rev-vdW-DF2 run on α-AuO2F6, +4.5% biaxial strain in the (001) plane finished: volume per atom = 13 A^3/atom; vs experimental value: unstrained AuO2F6 (P-1): volume 13.06 Å³/atom (diffraction)
PET-OMat-S (machine-learned potential) run on quartz (SiO2) [P3_221] finished: volume per atom = 13 A^3/atom; vs experimental value: volume 12.56 Å³/atom (298 K, diffraction)
MACE-MPA-0 (machine-learned potential) run on intermetallic Ta2IrCo5 [Amm2] finished: volume per atom = 13 A^3/atom
r²SCAN run on Zn2SnGeO6 [R3], +1.5% biaxial strain in the (0001) plane finished: volume per atom = 11 A^3/atom
SevenNet-0 (machine-learned potential) run on Zr3CrN4 [Pm-3m] finished: volume per atom = 12 A^3/atom
GGA-PBE run on intermetallic Fe3Co [R-3m], +0.5% uniaxial strain along [11-20] finished: volume per atom = 11 A^3/atom
rigid-ion Morse (force field) run on magnesium zinc oxide (MgZn5O6) [Cm], -3.6% biaxial strain in the (001) plane finished: volume per atom = 11 A^3/atom
AM05 run on yttrium gallium nitride (Y2Ga3N5) [R-3m] finished: volume per atom = 11 A^3/atom